Calculated properties

DFT-PBEsol predicts that A15 Nb3Al (Pm-3n) (-3% biaxial strain in the (001) plane) has a density of 7.735 g/cm^3, a mean distance to the closest neighbouring atom of 2.566 Å, a distance from niobium to the closest atom in its first coordination shell of 2.409 Å, a longest Nb bond length in the first coordination shell of 3.208 Å and a perpendicular strain ε⊥ along the (001) normal of 2.826 %. Experiment gives unstrained Nb3Al (Pm-3n) a density of 7.272 g/cm³ (X-ray).
DFT-PBEsol predicts that Ni2SeO (P4/mmm) has a density of 7.283 g/cm^3, a mean distance to the closest neighbouring atom of 2.270 Å, a lattice constant a of 3.265 Å, a unit cell dimension c of 4.541 Å and a mean distance d_avg of the 6 nearest atoms from the Se site of 2.296 Å.
DFT-PBEsol predicts that indium nitride (P6_3/mmc) has a density of 8.268 g/cm^3, a mean distance to the closest neighbouring atom of 2.349 Å, a lattice constant a of 3.255 Å, a unit cell dimension c of 5.641 Å and a minimum nearest-neighbour distance for In of 2.349 Å. When InN (hexagonal, P63mc) is measured, the density is 6.88 g/cm³ (298 K).
DFT-PBE predicts that Li3As (P6/mmm) has a density of 1.834 g/cm^3, a mean distance to the closest neighbouring atom of 2.531 Å, a lattice constant a of 4.516 Å, a unit cell dimension c of 4.909 Å and a mean distance d_avg of the 8 nearest atoms from the As site of 2.569 Å. In the lab, Li3As (hexagonal, P63/mmc) shows a density of 2.42 g/cm³ (calculated density).
DFT-PBEsol predicts that TaFeB (P-62m) has a density of 12.85 g/cm^3, a mean distance to the closest neighbouring atom of 2.252 Å, a lattice constant a of 5.909 Å, a unit cell dimension c of 3.176 Å and a mean distance d_avg of the 11 nearest atoms from the Ta site of 2.524 Å. When it is measured, a = 5.984, c = 3.195 Å (ZrNiAl type, X-ray diffraction).
DFT-PBEsol gives K2PdC2 (P-3m1) a density of 2.959 g/cm^3, a mean distance to the closest neighbouring atom of 2.096 Å, a lattice constant a of 5.085 Å, a unit cell dimension c of 5.227 Å and a mean distance d_avg of the 12 nearest atoms from the K site of 3.357 Å. In experiments on K2PdC2 (P-3m1), a = 5.076 Å (4 K, neutron powder diffraction).
DFT-PBE gives ordered Rb0.5Na1.5O (P6/mmm) a density of 2.935 g/cm^3, a mean distance to the closest neighbouring atom of 2.579 Å, a lattice constant a of 6.008 Å, a unit cell dimension c of 3.375 Å and a mean distance d_avg of the 2 nearest atoms from the Na site of 2.420 Å.
PBE+D3(BJ) gives Nb4S5Se3 (P3m1) a density of 5.420 g/cm^3, a mean distance to the closest neighbouring atom of 2.508 Å, a lattice constant a of 3.345 Å, a unit cell dimension c of 24.30 Å and a mean distance d_avg of the 6 nearest atoms from the Nb site of 2.515 Å.
DFT-PBEsol gives sperrylite (platinum diarsenide) a density of 10.70 g/cm^3, a mean distance to the closest neighbouring atom of 2.451 Å, a lattice constant a of 5.983 Å and a mean distance d_avg of the 4 nearest atoms from the As site of 2.479 Å. In experiments on it, the density is 10.58 g/cm³ (pyrite) and a = 5.95 Å (C2 (pyrite type), diffraction).
DFT-PBE predicts that TaWC2 (Fd-3m) has a density of 14.87 g/cm^3, a mean distance to the closest neighbouring atom of 2.209 Å and a lattice constant a of 8.857 Å.
DFT-PBEsol predicts that Ca2TeSeO6 (Pm) has a density of 4.477 g/cm^3, a mean distance to the closest neighbouring atom of 1.943 Å, a lattice constant a of 4.147 Å, a b of 5.509 Å, a unit cell dimension c of 6.505 Å and a ∠(a, c) of the conventional cell of 107.2 deg.
DFT-PBEsol predicts that ordered Hf0.5Zr0.5C (Imma) has a density of 9.759 g/cm^3, a mean distance to the closest neighbouring atom of 2.317 Å, a lattice constant a of 6.564 Å, a b of 9.282 Å and a unit cell dimension c of 6.563 Å.
DFT-PBEsol predicts that HgSi4 (Fmmm) has a density of 5.564 g/cm^3, a mean distance to the closest neighbouring atom of 2.445 Å, a lattice constant a of 4.813 Å, a b of 5.931 Å, a unit cell dimension c of 13.09 Å and a mean distance d_avg of the 8 nearest atoms from the Hg site of 3.080 Å.
DFT-PBEsol gives InB2N2As (Cm) a density of 4.114 g/cm^3, a mean distance to the closest neighbouring atom of 1.586 Å, a lattice constant a of 15.73 Å, a b of 3.088 Å, a unit cell dimension c of 9.898 Å and a ∠(a, c) of the conventional cell of 126.5 deg.
DFT-PBE predicts that ordered Cd1.5Mg1.5P2 (P-42m) has a density of 3.853 g/cm^3, a mean distance to the closest neighbouring atom of 2.631 Å, a lattice constant a of 6.152 Å, a unit cell dimension c of 6.081 Å and a mean distance d_avg of the 4 nearest atoms from the Mg site of 2.601 Å.
DFT-PBEsol gives Sr2CoAg (P4/mmm) a density of 5.617 g/cm^3, a mean distance to the closest neighbouring atom of 3.158 Å, a lattice constant a of 3.650 Å, a unit cell dimension c of 7.588 Å and a mean distance d_avg of the 13 nearest atoms from the Sr site of 3.363 Å.
DFT-PBE gives ordered In0.5Al0.5Tl2Sb3 (Cm) a density of 6.322 g/cm^3, a mean distance to the closest neighbouring atom of 2.842 Å, a lattice constant a of 15.62 Å, a b of 4.711 Å, a unit cell dimension c of 13.34 Å and a ∠(a, c) of the conventional cell of 115.3 deg.
DFT-PBE gives BiSbO4 (P-4m2) a density of 8.215 g/cm^3 and a lattice constant a of 3.690 Å.
PBE+D3(BJ) gives copper(II) chloride (Fm-3m) a density of 3.970 g/cm^3, a mean distance to the closest neighbouring atom of 2.633 Å, a lattice constant a of 6.082 Å and a minimum nearest-neighbour distance for Cu of 2.633 Å. Experimentally, CuCl2 (C2/m) has a density of 3386 kg/m³, or 3.386 g/cm³ (298 K).
DFT-PBEsol gives PdAg2Sn (Fm-3m) a density of 10.56 g/cm^3, a mean distance to the closest neighbouring atom of 2.823 Å, a lattice constant a of 6.520 Å and a mean distance d_avg of the 8 nearest atoms from the Ag site of 2.823 Å.
DFT-r2SCAN gives PtSb4 (Ccce) a density of 8.883 g/cm^3, a mean distance to the closest neighbouring atom of 2.785 Å, a lattice constant a of 6.349 Å, a b of 12.37 Å, a unit cell dimension c of 6.497 Å and a mean distance d_avg of the 4 nearest atoms from the Sb site of 2.992 Å.
DFT-PBEsol predicts that Li3Ag (Fm-3m) has a density of 3.305 g/cm^3, a mean distance to the closest neighbouring atom of 2.759 Å, a lattice constant a of 6.371 Å and a mean distance d_avg of the 8 nearest atoms from the Ag site of 2.759 Å. Measurements on it find a = 6.515 Å (X-ray powder diffraction).
DFT-PBE predicts that HfTaCSn (Pmm2) has a density of 10.11 g/cm^3, a mean distance to the closest neighbouring atom of 2.314 Å, a lattice constant a of 3.176 Å, a b of 3.212 Å, a unit cell dimension c of 7.895 Å and a mean distance d_avg of the 4 nearest atoms from the Hf site of 2.999 Å.
DFT-PBE gives B2 NiSi (Pm-3m) a density of 6.307 g/cm^3, a mean distance to the closest neighbouring atom of 2.457 Å, a lattice constant a of 2.838 Å and a minimum nearest-neighbour distance for Ni of 2.457 Å. Experiment gives NiSi (Pnma) a density of 5.99 g/cm³.
DFT-PBE predicts that ordered CuIn0.5Al0.5O2 (P312) has a density of 5.667 g/cm^3, a mean distance to the closest neighbouring atom of 1.927 Å, a lattice constant a of 5.398 Å and a unit cell dimension c of 11.60 Å.
PBE+D3(BJ) predicts that ScB3N4 (Pmm2) has a density of 2.607 g/cm^3, a mean distance to the closest neighbouring atom of 1.501 Å, a lattice constant a of 2.633 Å, a b of 6.040 Å, a unit cell dimension c of 5.344 Å and a mean distance d_avg of the 3 nearest atoms from the Sc site of 1.901 Å.
rev-vdW-DF2 predicts that tin monosulfide (Pmn2_1) has a density of 5.056 g/cm^3, a mean distance to the closest neighbouring atom of 2.781 Å, a lattice constant a of 4.112 Å, a b of 5.846 Å, a unit cell dimension c of 4.121 Å and a mean distance d_avg of the 3 nearest atoms from the S site of 2.838 Å. When SnS (herzenbergite, Pnma) is measured, the density is 5.22 g/cm³.
rev-vdW-DF2 gives TiMoSe4 (P-6m2) a density of 6.012 g/cm^3, a mean distance to the closest neighbouring atom of 2.553 Å, a lattice constant a of 3.383 Å, a unit cell dimension c of 12.81 Å and a mean distance d_avg of the 6 nearest atoms from the Ti site of 2.551 Å.
DFT-PBEsol predicts that La2MnFeO6 (R-3) (remark: not the ground state) has a density of 6.926 g/cm^3, a mean distance to the closest neighbouring atom of 2.028 Å, a lattice constant a of 5.521 Å, a unit cell dimension c of 13.21 Å and a mean distance d_avg of the 3 nearest atoms from the La site of 2.381 Å.
DFT-PBE gives HfVSe4 (P4/mmm) a density of 6.886 g/cm^3, a mean distance to the closest neighbouring atom of 2.756 Å, a lattice constant a of 4.537 Å, a unit cell dimension c of 6.387 Å and a mean distance d_avg of the 4 nearest atoms from the V site of 2.746 Å.
DFT-PBE gives SrCd (Pm-3m) a density of 4.990 g/cm^3, a mean distance to the closest neighbouring atom of 3.510 Å, a lattice constant a of 4.053 Å and a mean distance d_avg of the 8 nearest atoms from the Sr site of 3.510 Å. As measured, it has a = 4.003 Å (cubic).
DFT-r2SCAN gives A15 Mo3Al (biaxial ε∥ = -1.2%, (001) plane) a density of 8.770 g/cm^3, a mean distance to the closest neighbouring atom of 2.528 Å, a distance from aluminum to the closest atom in its first coordination shell of 2.735 Å, a longest Al bond length in the first coordination shell of 2.775 Å and a perpendicular strain ε⊥ along the (001) normal of 0.681 %. When unstrained Mo3Al (Pm-3n) is measured, the density is 8.619 g/cm³ (X-ray).